First-principles data

DFT (r2SCAN) run on intermetallic HfTaAg [P4/nmm, No. 129] finished: a-axis lattice constant = 3.412 Å, cell length c = 9.697 Å, volumetric mass density = 13.74 g/cm³, average nearest-neighbor distance ⟨dNN⟩ = 2.865 Å
MACE-MPA-0+D3(BJ) (machine-learned potential) run on CSe₂ [P4₂/mnm, No. 136], +2.25% shear deformation between [110] and [001] finished: strain energy per atom = 0.132 meV per atom, shear stress τ = 0.066 GPa
DFT (LDA) run on Ti₃NbO₈ (titanium niobium oxide) [Cmmm, No. 65] finished: formation enthalpy = -3.10 eV atom⁻¹
GW (G₀W₀@PBEsol) run on MgMoIr2 [P4/mmm] finished: density of states N(E) averaged over approximately EF ± 0.2 eV = 0.491 states/eV per atom, average electron speed at the Fermi level = 6.694 10⁵ m/s
hybrid DFT (HSE06) run on intermetallic Au₆InSn₂ [C2/m, No. 12] finished: calculated band gap Eg = 0.00 eV
PET-OMat-S (machine-learned potential) run on intermetallic PtCo₃ [Pm3̄m, No. 221] finished: cell volume per atom = 12.2 Å^3/atom
PBEsol+DMFT run on MgNb2O5 [Cmcm] finished: largest persistent d-electron local moment in the paramagnet = 0.160 μB, largest instantaneous d-shell moment m_inst = 1.417 μB, quasiparticle mass enhancement = 1.185
PET-OMat-S (machine-learned potential) run on SrCaNI [P-6m2] finished: cell volume per atom = 25.3 Å^3/atom
DFT-PBEsol run on ordered NaZnSb₀.₅As₀.₅ [P4̄m2, No. 115] finished: cell volume per atom = 22.3 Å^3/atom
DFT (r2SCAN) run on Sr2Zn2GeSn [P-6m2] finished: compression modulus = 47 GPa
DFT (r2SCAN) run on α-WB, +0.5% equibiaxial strain in (110) finished: calculated band gap Eg = 0.00 eV [experiment: unstrained WB (I41/amd): band gap = 0 eV (a metal, no gap)]
PBEsol+DMFT run on FeAl5 [P-62m] finished: largest persistent d-electron local moment in the paramagnet = 0.302 μB, largest instantaneous d-shell moment m_inst = 1.746 μB, quasiparticle mass enhancement = 1.237